In the lab, BP (F-43m) shows a smallest direct gap of 4.25 eV (film, photo- and electroreflectance). At the GFN1-xTB (tight binding) level, boron phosphide (BP) (space group P-6m2, #187) shows a theoretical minimum vertical band gap of 0.733 eV.
According to r2SCAN+rVV10, Ti3Se5Te (space group P3m1, #156) (on the lattice of Hf3Se5Te) (remark: doubtful) has a mean density of states in a window of roughly ±0.2 eV centred on EF of 0.158 states/eV per atom.
Experiment gives PdS2 (Pbca) a formation enthalpy of -81 kJ/mol (298 K, thermochemical tables). According to PET-MAD-S 1.6 (machine-learned potential), pyrite-type PdS2 (space group Pa-3) (remark: doubtful: it includes the strain energy of another functional's geometry) has a heat of formation of -0.29 eV per atom.
At the DFT (PBEsol) level, RbBSe3 (space group P21/c, #14) (-0.8% biaxial strain in the (100) plane) shows a theoretical minimum vertical band gap of 1.581 eV.
At the Stillinger-Weber (force field) level, Cd2Zn8S8TeSe (space group Pm, #6) (-0.75% uniaxial strain along [100]) shows a cell volume per atom of 21.9 Å^3/atom.
At the DFT (PBEsol) level, InGa4Al3Sb8 (space group R3m, #160) (+2.4% biaxial strain in the (10-10) plane, other dimensions held) (remark: doubtful: the gap is so narrow that the bands may be crossed or inverted) shows a theoretical energy band gap of 0.02 eV.
When MnS (α, Fm-3m) is measured, the ordered moment is 5 μB (for Mn, 4.2 K). According to DFT (PBEsol), MnS (space group P63/mmc) has a highest spin magnetic moment among all atomic sites of 3.771 μB.
At the DFT (PBEsol) level, HgZnTe2 (space group P2) shows an avg. 1NN shell distance (Te site) of 2.741 angstrom.
At the DFT (PBEsol) level, BaTaO3 (space group Pm-3m) shows a mass per unit volume of 8.934 g cm⁻³, a mean nearest-neighbour (NN) spacing of 2.211 angstrom, a cell parameter a of 4.083 angstrom and a ⟨d⟩ from the Ba site to its 12 NNs of 2.887 angstrom.
At the DFT (PBE) level, Co5SbAs (space group Fd-3m, #227) shows a cell volume per atom of 13.3 Å^3/atom.
According to PBE+D3(BJ), B4SbP3 (space group P-43m, #215) (+2% biaxial strain in the (110) plane) has an electron band mass of 0.31 mₑ.
According to DFT (PBEsol), Mg5S4Se (space group I-4m2, #119) has a mass per unit volume of 2.352 g cm⁻³, a mean nearest-neighbour (NN) spacing of 2.461 angstrom, a cell parameter a of 4.039 angstrom, a c lattice constant of 28.46 angstrom and a ⟨d⟩ from the Mg site to its 4 NNs of 2.471 angstrom.
According to DFT (r2SCAN), VMoN2 (space group R-3m, #166) (remark: doubtful) has a mean density of states in a window of roughly ±0.2 eV centred on EF of 0.816 states/eV per atom and an average electron speed at the Fermi level of 3.915 10⁵ m/s.
At the PBE0@PBE level, InGaY2N4 (space group P-42m, #111) shows a theoretical energy band gap of 2.22 eV.
According to DFT (PBEsol), TeGeO4 (space group Cmmm, #65) has a mass per unit volume of 6.150 g cm⁻³, a mean nearest-neighbour (NN) spacing of 1.960 angstrom, a cell parameter a of 6.755 angstrom, a unit cell dimension b of 6.805 angstrom, a c lattice constant of 3.104 angstrom and a ⟨d⟩ from the Ge site to its 6 NNs of 1.942 angstrom.
At the HSE06@PBE level, HfPtS4 (space group P2/m, #10) (+1.5% biaxial strain in the (100) plane, other dimensions held) shows a theoretical minimum vertical band gap of 1.921 eV.
According to GFN1-xTB (tight binding), B3N2P (space group Cm, #8) (+2.4% uniaxial strain along [010], other dimensions held) (remark: doubtful) has an electron band mass of 1.78 mₑ.
Measurements on BN (P63mc) find a bulk modulus of 375 GPa (synchrotron powder diffraction in a diamond anvil cell to 66 GPa). At the SevenNet-l3i5 (machine-learned potential) level, w-BN (space group P63mc) shows a bulk modulus K of 380 GPa.
According to r2SCAN+D3(BJ), LiAsF4 (space group C2/m) has a bulk modulus K of 32 GPa.
According to DFT (PBEsol), In2GaN3 (space group I4/mmm) has a cell volume per atom of 11.7 Å^3/atom.
At the DFT (PBEsol) level, CdSn2O5 (space group Cmcm, #63) (on the lattice of ZnSn2O5) (remark: doubtful) shows a hole eff. mass (directional harmonic avg.) of 1.202 mₑ.
At the DFT (PBE) level, Ti2HfCN2 (space group P3m1) (+1.2% biaxial strain in the (0001) plane) shows a mean density of states in a window of roughly ±0.2 eV centred on EF of 0.355 states/eV per atom.
According to PET-OMat-S+D3(BJ) (machine-learned potential), MgZn5O6 (space group P3m1, #156) (+1% biaxial strain in the (0001) plane) has a cell volume per atom of 12.2 Å^3/atom.
At the DFT (r2SCAN) level, Sr2Sn2VO6 (space group Cmce, #64) shows a total magnetic moment per atom of 0.00 μ_B/atom.
Experimentally, SrIBr (Pnma) at ambient pressure has an optical gap of 5.7 eV (78 K). At the HSE06+D3(BJ) level, strontium bromide iodide (SrIBr) (space group P4/nmm, #129) (at 0.5 GPa) shows a theoretical energy band gap of 4.10 eV.
According to DFT (PBEsol), CuAu-ordered AlInAs2 (space group P-4m2) (-1.2% biaxial strain in the (001) plane) has an electron band mass of 0.05 mₑ.
According to HSEsol, V2MnCoAs2 (space group R3m, #160) (-1.5% biaxial strain in the (11-20) plane) has a theoretical minimum vertical band gap of 1.071 eV.
According to r2SCAN+rVV10, copper indium oxide (CuInO2) (space group P4mm, #99) (on the lattice of CuGaO2) has a mean density of states in a window of roughly ±0.2 eV centred on EF of 0.303 states/eV per atom and an average electron speed at the Fermi level of 5.538 10⁵ m/s.
At the PET-MAD-S 1.6 (machine-learned potential) level, Sr2ZnN2 (space group I4/mmm, #139) (+2% biaxial strain in the (001) plane, other dimensions held) shows a strain energy of 6.918 meV per atom and a half-trace of the in-plane stress tensor (compression negative) of 2.767 GPa.
According to DFT (PBEsol), MnCoPtNi (space group Pmmm) has a total magnetic moment per atom of 1.09 μ_B/atom.
According to DFT (PBE), AgCuAs2S2 (space group Pmn21, #31) (-0.5% biaxial strain in the (001) plane) has a mean density of states in a window of roughly ±0.4 eV centred on EF of 0.091 states/eV per atom, a strain energy of 0.229 meV per atom and a half-trace of the in-plane stress tensor (compression negative) of -0.340 GPa.
At the PET-OMat-S (machine-learned potential) level, AgNiAl2 (space group P-6m2) shows a single-crystal elastic constant C44 of 44.48 GPa, a Poisson's ratio (Voigt–Reuss–Hill average) of 0.319, an aggregate compressional wave velocity VP of 4.881 km s⁻¹, an aggregate shear-wave velocity VS of 2.517 km s⁻¹ and a Debye characteristic temperature from elastic data of 343.2 K.